Calculated properties

Within DFT-PBEsol, PbO in P4/nmm is found to have a computed minimum direct energy gap of 2.21 eV. Experiment gives PbO (P4/nmm) a smallest direct gap of 2.84 eV (300 K, optical absorption). Within HSEsol, alpha-NbO₂ in I4₁/a is found to have a computed minimum direct energy gap of 1.54 eV. Within PBE0, Sm2Mn3Sb4S12 in C2/m (remark: 4f levels left out) is found to have a computed minimum direct energy gap of 2.77 eV. In experiments on it, the optical gap is 1.5 eV. Cu₂SnS₃ in Cc was studied in r²SCANh, where its computed minimum direct energy gap equals 0.55 eV. kesterite Cu₂ZnGeS₄ was studied in DFT (r2SCAN), where its computed minimum direct energy gap equals 1.02 eV. Experimentally, Cu2ZnGeS4 (I-4) has an optical gap of 1.85 eV (kesterite, powder, 298 K, direct-transition Tauc plot, synthesized with 5% sulfur excess, diffuse reflectance). Within r²SCAN, corrected for spin-orbit coupling, tetragonal zircon BiVO₄ in I4₁/amd is found to have a computed minimum direct energy gap of 2.66 eV. Within r²SCANh, Dy4GaSbS9 in Aea2 (on the r2SCAN structure) (remark: 4f levels left out) is found to have a computed minimum direct energy gap of 3.23 eV. In experiments on Dy4GaSbS9 (Aea2), the band gap is 2.58 eV (orthorhombic). Within r²SCANh, Cs₂MgGe₃Se₈ in P2₁2₁2₁ (r2SCAN+rVV10 optimized structure) is found to have a computed minimum direct energy gap of 2.49 eV. In the lab, it shows a band gap of 2.04 eV (orthorhombic). Within rVV10, chalcopyrite ZnGeP₂ is found to have a computed minimum direct energy gap of 0.93 eV. Experiment gives it a smallest direct gap of 2.39 eV (300 K, reflectance spectra). Within r²SCAN0, HgF₂ in Fm-3m is found to have a computed minimum direct energy gap of 4.04 eV. wolframite InTaO₄ (geometry optimized with r2SCAN) was studied in an optimally tuned hybrid with spin-orbit coupling, where its computed minimum direct energy gap equals 6.07 eV. CrOCl in Pmmn was studied in hybrid DFT (HSE06), where its computed minimum direct energy gap equals 3.58 eV. In experiments on CrOCl (Pmmn), the band gap is 2.8 eV (bulk). Within vdW-DF3-opt2, GdAlO₃ perovskite is found to have a computed minimum direct energy gap of 3.33 eV. Experimentally, it has an optical gap of 7.08 eV (host exciton energy). BiSeI in Pnma (r2SCAN+rVV10 optimized structure) was studied in G₀W₀@r²SCAN, plus r²SCAN's shift by spin-orbit coupling, where its computed minimum direct energy gap equals 1.62 eV. When BiSeI (Pnma) is measured, the smallest direct gap is 1.39 eV (film, room-temperature photoluminescence peak). CoP₂ in P2₁/c was studied in HSE06+D3, where its computed minimum direct energy gap equals 0.54 eV. When it is measured, the band gap is 0.34 eV (powder, temperature dependence of resistivity). t-ZrO₂ was studied in HSEsol, where its computed minimum direct energy gap equals 5.80 eV. Experiment gives ZrO2 (tetragonal, P42/nmc) a smallest direct gap of 5.87 eV (film, nanostructure, 5 nm layers in Al2O3 nanolaminate, Al2O3 absorption subtracted, optical transmission and reflection). rhombohedral BiI₃ (r2SCAN+rVV10 optimized structure) was studied in LC-ωPBE, where its computed minimum direct energy gap equals 7.33 eV. Measurements on BiI3 (R-3) find a smallest direct gap of 1.96 eV (single crystal, spectroscopic ellipsometry). Within CAM-B3LYP, Sr₂SnS₃F₂ in Pnma (geometry optimized with r2SCAN) is found to have a computed minimum direct energy gap of 6.03 eV. CaWO₄ in I4₁/a (geometry optimized with r2SCAN) was studied in G₀W₀@HSE06, where its computed minimum direct energy gap equals 6.90 eV. Within an optimally tuned hybrid with spin-orbit coupling, demicheleite-(Br) (BiSBr) in Pnma (on the r2SCAN+rVV10 structure) is found to have a computed minimum direct energy gap of 2.27 eV. In experiments on BiSBr (Pnma), the smallest direct gap is 2.03 eV (film, photothermal deflection spectroscopy). Within r²SCAN with spin-orbit coupling, Ca₁₂Al₁₄O₃₃ in I-4 (geometry optimized with r2SCAN) is found to have a computed minimum direct energy gap of 2.25 eV. Measurements on Ca12Al14O33 (C12A7 cage structure, I-43d) find an optical gap of 5.0 eV (approximate value). Within LC-ωPBE, monoclinic SrCrO₄ (geometry optimized with r2SCAN) is found to have a computed minimum direct energy gap of 9.85 eV. Within BLYP, La₄FeSb₂S₁₀ in Pbcm is found to have a computed minimum direct energy gap of 0.06 eV. Within G₀W₀@HSE06, AgBiP₂Se₆ in R-3 (r2SCAN+rVV10 optimized structure) is found to have a computed minimum direct energy gap of 2.40 eV. In experiments on it, the smallest direct gap is 1.67 eV (20 K, micro-thermoreflectance).